First-principles data

Q: What does DFT-r2SCAN give for AgCd2AlO4 (I-42m)?
A: The unit-cell parameter a is 5.115 Å and the c is 8.757 Å.

Task: estimate the DFT-HSE06 result for BaSi2-type strontium digermanide.
Answer: unit-cell parameter a 8.804 Å, lattice constant b 6.595 Å and c 11.23 Å
When it is measured, a = 8.74, c = 11.24 Å (on the paper's own axes).

Task: estimate the DFT-HSE06 result for Ge substituting for Ta in Ta2Co (I4/mcm) (1 in 16).
Answer: D(E) averaged from about 0.4 eV below to about 0.4 eV above EF 0.618 states/eV per atom

Q: What does vdW-DF-cx give for Mn substituting for Ti (site 5 of 5) in Ti7VSi8 (Pmmm) (1 in 14)?
A: The D(E) averaged from about 0.4 eV below to about 0.4 eV above EF is 0.658 states/eV per atom, the spin polarization around the Fermi energy is 0.52 %, the cell spin magnetic moment is 2.863 μ_B and the largest local spin magnetic moment μ_spin is 2.399 μ_B.